First-principles data

Compound	Symmetry	System	Theory	Remark	Result	expt.
TaSnSe₄ (tantalum tin selenide)	#10	under uniaxial strain of +4.5% in the [001] direction	PBE+D3(BJ)	-	electronic density of states at the Fermi level N(EF) 0.509 states/eV per atom; strain energy 13.15 meV/atom; uniaxial tensile stress (negative in compression) 3.778 GPa	-
NbP	I41md	+1% biaxial strain in the (001) plane	MACE-MPA-0 (machine-learned potential)	-	average volume per atom 15.7 A^3/atom	-
titanium dioxide(B)	-	-	DFT-PBE	-	calculated direct band gap 2.878 eV	TiO2 (anatase, I41/amd): smallest direct gap = 3.5 eV
CoNi	Pm-3m	-	MEAM (force field)	-	energy relative to the P2/m phase 134.5 meV/atom	-
VNiP2S6	C2	-	r2SCAN+rVV10	doubtful	CBM effective mass 1.51 m₀	-
AlNbO₄ (aluminum niobate)	#115	-	AM05	-	calculated direct band gap 2.221 eV	-
rock salt lead telluride	#225	-	DFT-PBEsol	-	density 8.314 g/cm³; mean NN distance 3.222 angstrom; lattice parameter a 6.443 angstrom; average nearest-neighbor distance at the 6-coordinate Te site 3.222 angstrom	density = 8.16 g/cm³ (given as specific gravity), a = 6.454 Å (300 K)
NbZrSiGe	#25	-	DFT (LDA)	-	DOS within ~0.2 eV of EF 0.480 states/eV per atom	-
rock salt tin monosulfide	#225	-	DFT-PBE	-	average volume per atom 24.9 A^3/atom	volume = 24.39 Å³/atom (diffraction)
SnGeSb₄Te₈	#8	under uniaxial strain of +1% in the [001] direction	DFT-PBE	doubtful: the gap is so narrow that the bands may be crossed or inverted	calculated Eg 0.14 eV	-
MoWSe₂Te₂	#156	-	PBE+D3(BJ)	-	average volume per atom 21.8 A^3/atom	-
YH₂Cl	#191	-	DFT-PBE	-	bulk modulus B 56 GPa	-
MgZnO₂ (magnesium zinc oxide)	#156	(0001) in-plane biaxial strain of +1%	PBE0@PBE	-	calculated Eg 4.19 eV	Mg0.5Zn0.5O (alloy): band gap = 4.5 eV (film)
gamma-silicon nitride	-	-	PET-OMat-S+D3(BJ) (machine-learned potential)	-	average volume per atom 8.3 A^3/atom	Si3N4 (P63/m): volume = 10.40 Å³/atom (295 K, diffraction)
AuPO₂	#166	-	MACE-MPA-0 (machine-learned potential)	without LO-TO splitting	highest optical phonon frequency at Γ 526 cm-1	-
ZrTiGe2Si2	C2	+3% biaxial strain in the (001) plane	BLYP	-	DOS within ~0.2 eV of EF 0.361 states/eV per atom	-
RePtSb (rhenium platinum antimonide)	#216	lattice fixed to that of MnPtSb	AM05	-	wavenumber of the lowest-lying optical phonon at the Brillouin zone centre (negative if imaginary) 107.0 cm-1	-
NaBiTe₂ (sodium bismuth telluride)	#123	-	DFT (r2SCAN)	-	average Fermi velocity 3.331 10⁵ m/s	-
CuScO2	P-6m2	at 2.5 GPa	DFT-PBE	-	calculated Eg 0.00 eV	CuScO2 (phase not stated) at ambient pressure: optical gap = 3.3 eV
HfZr₃N₄ (hafnium zirconium nitride)	#12	under uniaxial strain of +2.4% in the [010] direction, other dimensions fixed	DFT (r2SCAN)	-	mean NN distance 2.268 angstrom; minimum first-shell distance around Zr 2.293 angstrom; largest Zr–ligand distance in the first coordination shell 2.351 angstrom	-
Mg2MoN2F	P-6m2	-	DFT (LDA)	-	calculated Eg 0.00 eV	-
CdNi₂O₄ (cadmium nickel oxide)	#227	-	DFT-PBEsol	-	net magnetization 0.28 μB/atom	-
Zn₄S₂SeTe	#25	(010) plane strained biaxially by -3%, remaining dimensions unchanged	TPSS	-	strain energy 29.90 meV/atom; average in-plane stress (tensile positive) -4.966 GPa	-
hexagonal Sb₂Te	-	(0001) plane strained biaxially by +1%, remaining dimensions unchanged	PBE+D3(BJ)	-	strain energy 2.013 meV/atom; average in-plane stress (tensile positive) 1.082 GPa	-
2H-tungsten diselenide	-	(0001) in-plane biaxial strain of -1%	PBE0	-	calculated Eg 2.04 eV	unstrained WSe2 (P63/mmc): band gap = 1.2 eV (indirect)
H2TaNbO6	R3	-	revPBE	-	CBM effective mass 0.60 m₀	-
TiMo₃S₈ (titanium molybdenum sulfide)	#44	-	PBE+D3(BJ)	-	average volume per atom 17.4 A^3/atom	-
scheelite-type calcium molybdate	#88	-	DFT (r2SCAN)	without LO-TO splitting	highest optical phonon frequency at Γ 895 cm-1	highest zone-centre phonon = 879 cm⁻¹ (spontaneous Raman)
TaTiC2	P-6m2	-	SCAN	-	DOS within ~0.2 eV of EF 0.285 states/eV per atom; average Fermi velocity 6.153 10⁵ m/s	-
CoPd	P4/mmm	-	DFT-PBEsol	-	DOS within ~0.2 eV of EF 1.206 states/eV per atom; average Fermi velocity 3.294 10⁵ m/s; spin polarisation near the Fermi level -75.22 %; maximum atom-resolved spin moment 1.894 Bohr magnetons	Co0.5Pd0.5 (alloy, Fm-3m): ordered moment = 1.97 μB (for Co, magnetic diffuse neutron scattering)
KLaHf2O6	Amm2	-	hybrid DFT (HSE06)	-	calculated direct band gap 5.343 eV	-
ReTaS₂Se₂	#160	-	DFT (LDA)	doubtful: it includes the strain energy of another functional's geometry	formation energy -0.72 eV/atom	-